anisotropic Eliashberg theory in r²SCAN run on orthorhombic Zr₂Al₃ (space group Fdd2) finished: Tc (anisotropic Eliashberg, r2SCAN, any SOC correction included) = 0.0 K
r²SCAN+rVV10 run on zinc-blende ZnS (space group F-43m) finished: mean atomic volume = 19.4 Å³ per atom; vs measured: volume = 19.09 Å³/atom (diffraction)
r²SCANh run on Bi12ZrO20 (space group I23) finished: mean atomic volume = 16.3 Å³ per atom
r²SCAN with the gap of HSE06, with independent particles run on orthorhombic CaAgSb (space group Pnma) finished: Im(ñ) of the film at 365 nm = 3.08, real part of the film's complex refractive index at 365 nm = 3.19
r²SCAN run on alpha-europium(II) metaborate (remark: the magnetic order is undecided) finished: maximum local magnetic moment = 6.76 Bohr magnetons, Js = 0.96 T, ferromagnetic stabilization energy relative to the lowest competing magnetic order = 0.0 meV per magnetic atom
r²SCAN run on orthorhombic Y₃HfN₄ (space group Cmmm) finished: E_f = -1.97 eV/atom
r²SCAN run on PuRuB4 (space group Cmmm), wavelength: 633, thickness: 10 finished: b* component in CIE L*a*b* color space = 1, chroma = 2, solar absorptivity of a planar surface = 49 %, T_vis (daylight, 10 nm thick film) = 26 %, hyperbolic bandwidth = 0.00 eV, polarization-dependent reflectance difference (633 nm) = 2 points
r²SCAN, from the optical spectrum run on YSi2 (space group P6/mmm) finished: intraband plasma frequency = 7.04 eV
r²SCAN+U run on Cu2MgO4 (space group I41/amd), no spin finished: calculated Eg^dir = 1.28 eV
HSE run on rhombohedral Sr₂GaSbO₆ (space group R-3), temperature: 300 finished: κL along c at 300 K (HSE06, phonon BTE) = 2.87 W/mK
r²SCAN run on monoclinic WSeCl₃ (space group C2/m), (20-3) facet finished: surface energy σ = 0.04 J m⁻²
DD-r²SCANH with spin-orbit coupling run on tetragonal MgGa₂SiN₄ (space group I-42m) finished: calculated energy band gap = 4.96 eV